{"compound": "ordered In0.2Al0.8P", "space_group": "Imm2", "system": "+2.25% shear strain between [100] and [001]", "method": "GW (G₀W₀@r2SCAN)", "calculated smallest direct gap [eV]": 2.206}
{"compound": "Sb2O5", "space_group": "Fdd2", "system": "+2% biaxial strain in the (001) plane, other dimensions held", "method": "hybrid DFT (HSE06)", "calculated smallest direct gap [eV]": 2.461}
{"compound": "Mg2NF", "space_group": "R-3m", "method": "vdW-DF-cx", "calculated smallest direct gap [eV]": 0.778}
{"compound": "hafnium titanium sulfide (Hf2TiS6)", "space_group": "P-3m1", "method": "rVV10", "calculated smallest direct gap [eV]": 0.430}
{"compound": "Mo3S5Se", "space_group": "P3m1", "method": "GW (G₀W₀@HSE06)", "calculated smallest direct gap [eV]": 1.708}
{"compound": "Cd2OS", "space_group": "P3m1", "system": "at 1 GPa", "method": "hybrid DFT (HSE06)", "calculated smallest direct gap [eV]": 0.576}
{"compound": "Sr3As2", "space_group": "P-3m1", "system": "on the lattice of Sr3P2", "method": "hybrid DFT (HSE06)", "calculated smallest direct gap [eV]": 1.660}
{"compound": "lithium beryllium arsenide (LiBeAs)", "space_group": "P4/nmm", "system": "+1.5% biaxial strain in the (100) plane", "method": "DFT-LDA", "calculated smallest direct gap [eV]": 1.185}
{"compound": "gallium nitride (GaN)", "space_group": "P42/mnm", "system": "at 4 GPa", "observed": "GaN (wurtzite, P63mc) at ambient pressure: band gap = 3.51 eV (2 K)", "method": "evGW@r2SCAN", "calculated smallest direct gap [eV]": 3.667}
{"compound": "titanium bromide (TiBr2)", "space_group": "R3m", "method": "LC-ωPBE", "calculated smallest direct gap [eV]": 4.018}
{"compound": "H5NBr2", "space_group": "Imm2", "system": "on the lattice of H5NCl2", "method": "PBEsol+D3(BJ)", "calculated smallest direct gap [eV]": 5.056}
{"compound": "SnCaSSe", "space_group": "Pmm2", "system": "on the lattice of SrSnSSe", "method": "TASK", "calculated smallest direct gap [eV]": 0.714}
{"compound": "cesium rubidium potassium arsenide (CsRb3K2As2)", "space_group": "P3m1", "system": "-2% uniaxial strain along [0001]", "method": "hybrid DFT (HSE06)", "calculated smallest direct gap [eV]": 0.696}
{"compound": "AlInCuLiTe4", "space_group": "I-4", "method": "hybrid DFT (HSE06)", "calculated smallest direct gap [eV]": 2.095}
{"compound": "Hg2Li2RbCsTe4", "space_group": "Cmm2", "method": "evGW0@PBEsol", "calculated smallest direct gap [eV]": 2.950}
{"compound": "GaOCl", "space_group": "P21/m", "method": "HSE06+D3", "remark": "doubtful: it relaxed to a cell whose proportions differ from the given one's by over 8%", "calculated smallest direct gap [eV]": 3.948}
{"compound": "Cs2HgSnSe4", "space_group": "I-4", "method": "DFT (r2SCAN)", "calculated smallest direct gap [eV]": 1.279}
{"compound": "Ag2CO3", "space_group": "P21/m", "system": "at 4 GPa", "method": "DFT (r2SCAN)", "calculated smallest direct gap [eV]": 1.584}
{"compound": "Cs2SeI4", "space_group": "I4/mmm", "method": "HISS", "calculated smallest direct gap [eV]": 3.028, "G_Hill [GPa]": 4.01, "Young's modulus (Voigt–Reuss–Hill average) [GPa]": 10.05, "elastic modulus C11 [GPa]": 11.17, "elastic modulus C12 [GPa]": 3.62, "elastic modulus C13 [GPa]": 4.93}
{"compound": "lithium barium calcium phosphide (Li2BaCaP2)", "space_group": "P-3m1", "method": "hybrid DFT (HSE06)", "calculated smallest direct gap [eV]": 1.724}
{"compound": "magnesium cadmium mercury selenide (MgCdHg2Se4)", "space_group": "Pm", "method": "DFT (PBEsol)", "calculated smallest direct gap [eV]": 0.192}
{"compound": "CN", "space_group": "Pnnm", "system": "+1% biaxial strain in the (010) plane", "method": "hybrid DFT (HSE06)", "calculated smallest direct gap [eV]": 5.871}
{"compound": "K4SSe", "space_group": "R-3m", "method": "hybrid DFT (HSE06)", "calculated smallest direct gap [eV]": 3.247}
{"compound": "ordered Ga0.75Al0.25N", "space_group": "P-43m", "observed": "Ga0.75Al0.25N (alloy, P63mc): band gap = 3.95 eV (film, 106 nm, 300 K, spectroscopic ellipsometry)", "method": "DD-RSH-CAM", "calculated smallest direct gap [eV]": 4.095}